Calculated properties

| compound | symmetry | theory | result | experimental value |
|---|---|---|---|---|
| hexagonal TiMn2 intermetallic | P63/mmc, #194 | r2SCAN | average volume per atom 14 Å³ per atom | volume = 13.38 Å³/atom (diffraction) |
| β-Ga2O3 | C2/m, #12 | r2SCAN+D3 | optical dielectric constant 3.76 | electronic permittivity = 3.57 (β) |
| hexagonal B2Re | - | rev-vdW-DF2 | incompressibility 343 GPa | bulk modulus = 360 GPa (hexagonal B2Re, synchrotron powder XRD in diamond anvil cell) |
| hexagonal CGeV2 | P63/mmc, #194 | PBE+D3 | lattice parameter a 2.966 Å; cell length c 12.077 Å | a = 3.003, c = 12.256 Å (powder XRD) |